DFT results

[TM] NpCl3 (neptunium trichloride) [P63/m]: calculated band-gap energy = 0.71 eV
[GW (G0W0@r²SCAN)] Au3 O6 Tl1 [C2/m], two-dimensional crystal, layer count 2: calculated band-gap energy = 3.17 eV
[r²SCAN+rVV10] (010) Ga1 La2 Ni2 surface [C2/c], 11.0-Å-thick slab: calculated band-gap energy = 0.00 eV
[TPSS] zinc-blende aluminum arsenide [F-43m]: calculated band-gap energy = 1.54 eV [experiment: band gap = 2.16 eV]
[HSE06] (100) Al2 Cu8 Ga1 surface [P-1], 3.5-Å-thick slab: calculated band-gap energy = 0.00 eV
[HISS] (100) Mo2 V7 surface [C2/m], 13.5-Å-thick slab: calculated band-gap energy = 0.00 eV
[HSE06] As1 Cu1 O1 Th1 [P4/nmm]: calculated band-gap energy = 0.00 eV
[HSEsol] (110) Ag1 Au3 Sc2 surface [P4mm], 9.9-Å-thick slab: calculated band-gap energy = 0.00 eV
[HSE06] V3Mo [Cmcm], (110) surface, 9.8 Å film: calculated band-gap energy = 0.00 eV
[HSE06] (100) Co1 Ge3 La1 surface [I4mm], 8.6-Å-thick slab: calculated band-gap energy = 0.00 eV [experiment: bulk Co1 Ge3 La1 (I4mm): band gap = 0 eV (a metal, no gap)]
[r2SCAN] (110) Ag1 Ta8 surface [I4/mmm], 13.6-Å-thick slab: calculated band-gap energy = 0.00 eV
[HISS] elpasolite Cs2NaUCl6: calculated band-gap energy = 3.75 eV